{"formula": "cubic barium stannate", "sg": "Pm-3m, cubic", "expt.": "volume = 13.87 Å³/atom (diffraction)", "xc": "r²SCAN", "cell volume per atom [Å³ per atom]": 14}
{"formula": "Sr0.743Ba0.257O2", "sg": "I4/mmm, tetragonal", "case": "random solid solution", "xc": "r²SCAN", "cell volume per atom [Å³ per atom]": 15}
{"formula": "Ba3Mn2IrO9", "sg": "R-3m, rhombohedral", "xc": "r²SCAN", "cell volume per atom [Å³ per atom]": 13}
{"formula": "Ni2Ge0.75Fe0.25O4", "sg": "Fd-3m, cubic", "case": "random solid solution", "xc": "r2SCAN+U", "cell volume per atom [Å³ per atom]": 10}
{"formula": "Mg0.625Cr0.375S", "sg": "Fm-3m, cubic", "case": "random solid solution", "xc": "r²SCAN", "cell volume per atom [Å³ per atom]": 17}
{"formula": "CuGaSSe", "sg": "I-42d", "case": "random alloy", "xc": "r²SCAN", "cell volume per atom [Å³ per atom]": 20}
{"formula": "BiFe0.625Al0.375O3", "sg": "R3c, rhombohedral", "case": "random solid solution", "xc": "r2SCAN+U", "cell volume per atom [Å³ per atom]": 12}
{"formula": "Sr3Si0.5Ge0.5O", "sg": "Pnma", "case": "random alloy", "xc": "r2SCAN+rVV10", "cell volume per atom [Å³ per atom]": 25}
{"formula": "GaSb0.889As0.111", "sg": "F-43m", "case": "random alloy", "xc": "r2SCAN+rVV10", "cell volume per atom [Å³ per atom]": 28}
{"formula": "Ti1.5Nb0.5GaC", "sg": "P63/mmc", "case": "random alloy", "xc": "r²SCAN", "cell volume per atom [Å³ per atom]": 14}
{"formula": "Heusler YPd2In", "xc": "r²SCAN", "cell volume per atom [Å³ per atom]": 19}
{"formula": "BaAgBi0.5P0.5", "sg": "P63/mmc", "case": "random alloy", "xc": "r2SCAN+rVV10", "cell volume per atom [Å³ per atom]": 29}
{"formula": "Al4C2.875Si0.125", "sg": "R-3m, rhombohedral", "case": "random solid solution", "xc": "r²SCAN", "cell volume per atom [Å³ per atom]": 12}
{"formula": "Sr0.905Ba0.095TiO3", "sg": "Pm-3m, cubic", "case": "random solid solution", "xc": "r²SCAN", "cell volume per atom [Å³ per atom]": 12}
{"formula": "K2CrO4", "sg": "Pnma", "expt.": "volume = 16.84 Å³/atom (diffraction)", "xc": "r²SCAN", "cell volume per atom [Å³ per atom]": 17}
{"formula": "Ba2ZnN2", "sg": "I4/mmm", "expt.": "volume = 22.51 Å³/atom (diffraction)", "xc": "r²SCAN", "cell volume per atom [Å³ per atom]": 22}